Simulation summary

Calculations on ZnGeO2 (Cmc21, orthorhombic) with GW (G0W0@PBE) yield a calculated band gap of 2.2 eV.
With DFT-PBEsol, we obtain for AsGaS2Te (Imm2, orthorhombic) (in the SbGaS2Te lattice) (remark: doubtful: the gap is so narrow that the bands may be crossed or inverted) a calculated band gap of 0.1 eV.
With DFT-PBEsol, we obtain for CoPt2Ni3Si6 (P4mm, tetragonal) (+1% isotropic strain within the (001) plane) a calculated band gap of 0.0 eV.
With HSE06@PBE, we obtain for GeHfO2S (P4/mmm) a calculated band gap of 1.7 eV.
With PBE+D3(BJ), we obtain for ordered MoS0.5SeTe0.5 (P3m1, trigonal) (-1.5% [0001] uniaxial strain) a calculated band gap of 0.3 eV.
Calculations on Hf2SiGeO8 (Pmmm) with HSE06@PBE yield a calculated band gap of 3.5 eV.
Calculations on ordered In0.5Ga0.5N (R-3m, rhombohedral) with DFT-PBE yield a calculated band gap of 0.3 eV. As measured, In0.5Ga0.5N (alloy, wurtzite, P63mc) has a band gap of 1.75 eV (film, 295 K, optical absorption).
With GW (G0W0@PBE), we obtain for MgI2 (R-3m, rhombohedral) a calculated band gap of 4.9 eV.
Calculations on Hf3Cu4As2 (P-62m, hexagonal) with DFT-r2SCAN yield a calculated band gap of 0.0 eV.
With SCAN, we obtain for ordered PbZr0.5Ti0.5O3 (I4mm, tetragonal) (+2% biaxial strain in (001), no Poisson relaxation) a calculated band gap of 2.6 eV.
With DFT-PBEsol, we obtain for Ta5Nb (P2/m, monoclinic) (+1.5% isotropic strain within the (001) plane) a calculated band gap of 0.0 eV.
With PBE+D3(BJ), we obtain for HfPtS4 (P2/m, monoclinic) a calculated band gap of 0.6 eV.
With DFT-PBEsol, we obtain for SnTiSi2O8 (I-4m2, tetragonal) a calculated band gap of 2.8 eV.
Calculations on NbWAsP3 (Cm, monoclinic) (under an applied pressure of 8 GPa) with revPBE yield a calculated band gap of 0.0 eV.
Calculations on ordered W0.5Mo0.5Al5 (P312, trigonal) (+1% uniaxial deformation along [1-100], cell otherwise fixed) with DFT (LDA) yield a calculated band gap of 0.0 eV.
With DFT-PBE, we obtain for Hf2WVO8 (C2/m, monoclinic) (-3% isotropic strain within the (001) plane) a calculated band gap of 0.0 eV.
Calculations on Y2CdSe4 (P3m1, trigonal) (under an applied pressure of 1.5 GPa) with DFT-HSE06 yield a calculated band gap of 1.1 eV.
Calculations on tetragonal PbTiO3 (P4mm) (+0.75% uniaxial strain along [110]) with GW (G0W0@PBE) yield a calculated band gap of 3.8 eV.
Calculations on Hf2ZrSnS8 (I-42m, tetragonal) with HSE06@PBE yield a calculated band gap of 2.0 eV.
With DFT-PBE, we obtain for fluorite-type SiO2 (Fm-3m) a calculated band gap of 1.9 eV. When SiO2 (α-quartz, P3121) is measured, the band gap is 8.9 eV.
Calculations on PbSnSe2 (P4mm, tetragonal) with rev-vdW-DF2 (remark: doubtful: the gap is so narrow that the bands may be crossed or inverted) yield a calculated band gap of 0.1 eV.
Calculations on ZnGePAs (I212121, orthorhombic) (in the ZnSnPAs lattice) with DFT (LDA) yield a calculated band gap of 0.0 eV.
With DFT-PBE, we obtain for HfSiO4 (Cmmm, orthorhombic) a calculated band gap of 1.9 eV. When HfSiO4 (amorphous) is measured, the band gap is 6.0 eV.
With HSE06@PBE, we obtain for otavite (CdCO3) (R-3c) (-2.4% biaxial strain in the (10-10) plane) a calculated band gap of 4.4 eV.
Calculations on ordered Cd0.75Mg0.25Te (Cmmm, orthorhombic) with PBE+D3(BJ) yield a calculated band gap of 0.0 eV.
With HSE06@PBE, we obtain for Mo2SeTe3 (P-3m1) (P-3m1 order with 20% unlike pairs) a calculated band gap of 0.9 eV.
Calculations on BaPbSn2O6 (Amm2, orthorhombic) with PBE0 yield a calculated band gap of 2.9 eV.
With PBE+D4, we obtain for AuBiBr4 (Cmmm, orthorhombic) a calculated band gap of 0.5 eV.
Calculations on ordered InP0.5Sb0.5 (P3m1, trigonal) (in the In2PAs lattice) with DFT-HSE06 yield a calculated band gap of 0.0 eV.
Calculations on ordered Mg0.5Zn0.5O (C2/m, monoclinic) with DFT-HSE06 yield a calculated band gap of 4.1 eV. When Mg0.5Zn0.5O (alloy) is measured, the band gap is 4.5 eV (film).
With HSE06@PBE, we obtain for CsGeI3 (R3m, rhombohedral) (-1% isotropic strain within the (11-20) plane) a calculated band gap of 1.0 eV. Measurements on unstrained CsGeI3 (R3m) find a band gap of 1.63 eV.
Calculations on β-Si3N4 (P63/m, hexagonal) with DFT-PBE yield a calculated band gap of 4.2 eV. In experiments on Si3N4 (amorphous), the band gap is 5.0 eV (approximate value).